Within r2SCAN meta-GGA, LiHg2BSe4 [I-4] (+1.5% (001) biaxial strain) is found to have a computed band gap of 1.0 eV.
Within PET-OMat-S (machine-learned potential), Zn2SeTe [Pmc21] (remark: without LO-TO splitting) is found to have a highest-frequency Γ mode without LO–TO splitting of 197 1/cm.
Experiment gives AgGaO2 (Pna21) a band gap of 2.2 eV (powder). 3R-silver gallium oxide was studied in GW (G0W0@HSE06), where its computed smallest direct gap equals 3.831 eV.
Within DFT (PBEsol), Tl2GeSeTe [P21/m] is found to have a cell volume per atom of 29 Å³/atom.
Within TASK, Mg3Zn2O5 [I4/mmm] is found to have a computed band gap of 3.8 eV.
La4Au2Zn3Ag3 [Fmm2] was studied in r2SCAN meta-GGA (remark: without LO-TO splitting), where its highest-frequency Γ mode without LO–TO splitting equals 173 1/cm.
ScZrCo2 [Cmmm] was studied in PET-OMat-S (machine-learned potential), where its cell volume per atom equals 16 Å³/atom.
nickel dioxide [P63mc] was studied in HSE06+D3, where its computed band gap equals 2.7 eV.
Within r2SCAN meta-GGA, CuSc3As2Te2 [P-4m2] is found to have a lowest optical phonon frequency at Γ (imaginary shown as negative) of 33.76 1/cm.
ZrTaRu2 [P4/mmm] was studied in PET-OMat-S (machine-learned potential), where its shear modulus (VRH average) equals 55.63 GPa, its isotropic Young's modulus in the Voigt–Reuss–Hill (VRH) scheme equals 152.5 GPa, its C11 equals 330.0 GPa, its C12 equals 143.8 GPa, its C13 equals 174.0 GPa and its C33 equals 193.9 GPa.
Within HISS+SOC, Cs2RbAuC4N4 [Cc] is found to have a cell volume per atom of 25 Å³/atom.
BaPtZnIn [R3m] (uniaxial strain ε = +1.5% along [0001]) was studied in HSE06 hybrid DFT, where its computed band gap equals 0.0 eV.
ScLi2Sb [P4/mmm] (using the ScAg2Sb cell parameters) was studied in DFT (PBEsol), where its computed band gap equals 0.0 eV.
Experiment gives CuSO4 (orthorhombic, Pnma) a formation enthalpy of -769.9 kJ/mol, or -1.33 eV/atom (298 K). Within HSE06 hybrid DFT, copper sulfate [I-4] is found to have a formation energy per atom of -1.2 eV per atom.
VMo [P4/nmm] (4/4 superlattice) was studied in HSE06 hybrid DFT, where its cell volume per atom equals 14 Å³/atom.
TiV5C3 [R3] was studied in DFT-LDA, where its mean density of states in a window of roughly ±0.2 eV centred on EF equals 0.816 states/eV per atom.